Calculated properties

| crystal | space group | system | lab value | theory | remark | IP [eV] |
|---|---|---|---|---|---|---|
| ZnGeBr₆ | R3 | 2D sheet, 1-layer slab | - | HSE06@PBE | - | 7.75 |
| GaAlAs₂ | P3m1 | (112̄0)-oriented surface, 4.0-Å-thick slab | - | r2SCAN+D4 | - | 5.86 |
| LiGaSe₂ | R3m | (112̄0)-oriented surface, 12.2-Å-thick slab | - | PBEsol | - | 5.57 |
| corundum-type In₂O₃ | - | (0001)-oriented surface, 9.8-Å-thick slab | In2O3 (Ia-3): ionisation energy 8.15 eV | r2SCAN+rVV10 | - | 6.57 |
| trigonal Te | P3121 | (0001) surface, 6.0 Å film | Te (P3121): ionisation energy 4.9 eV (sum of gap and electron affinity) | WC | - | 5.38 |
| LiNbS3 | R-3 | (11-20) surface, 9.2 Å film | - | LDA | - | 6.40 |
| AgCl | - | thin film exposing the (110) face, ≈10 Å thick, Ag → Cu substitution at the outermost Ag sites | - | HSE06 | - | 6.87 |
| MgPbSeTe | R3m | (112̄0)-oriented surface, 8.5-Å-thick slab | - | LDA | - | 5.28 |
| ScAlN2 | P4/mmm | (110) surface, 6.4 Å film | - | PBEsol | - | 3.63 |
| ScInN2 | C2/m | (100) surface, 6.9 Å film | - | PBEsol | - | 4.13 |
| MgGeO₃ | C2/m | (001)-oriented surface, 17.8-Å-thick slab | - | HSE06@PBE | - | 8.38 |
| InGaSe₂ | Pm | 2D sheet, 1-layer slab | - | HSE06@PBE | - | 6.40 |
| ZnSiN2 | R3m | (11-20) surface, 4.6 Å film | - | PW91 | - | 5.44 |
| GeSi₄ | C2/m | (100)-oriented surface, H-terminated 5.6 Å slab | - | HSE06@PBE | - | 5.60 |
| AuI | P4₂/ncm | 2D sheet, 1-layer slab | - | HSEsol | - | 5.57 |
| alpha-quartz SiO₂ | P3₁21 | (0001)-oriented surface, 10.9-Å-thick slab | SiO2 (amorphous): ionisation energy 9.4 eV | r2SCAN | - | 8.73 |
| In₂GaAl₂As₅ | R3m | (112̄0)-oriented surface, 4.1-Å-thick slab | - | PBEsol | - | 5.37 |
| InGaSSe | R3m | 2D sheet, 1-layer slab | - | PBE0@PBE | - | 6.75 |
| 3C-GaP | - | (110)-oriented surface, 9.6-Å-thick slab | ionisation energy 5.95 eV ((110) face) | SCAN | - | 5.59 |
| rutile TiO₂ | P4₂/mnm | (100)-oriented surface, 11.5-Å-thick slab | TiO2 (P42/mnm): ionisation energy 8 eV ((110) face) | WC | - | 7.60 |
| In₂NP | P3m1 | (112̄0)-oriented surface, 3.9-Å-thick slab | - | PBE+D3 | - | 5.45 |
| SnBiSbTe₄ | R3m | 2D sheet, 1-layer slab | - | MS2 | doubtful | 5.02 |
| SiCO4 | C2221 | (110) surface, 9.0 Å film | - | PBE+D3 | - | 9.03 |
| HgZnTe₂ | R3m | (112̄0)-oriented surface, 4.4-Å-thick slab | - | r2SCAN | - | 5.44 |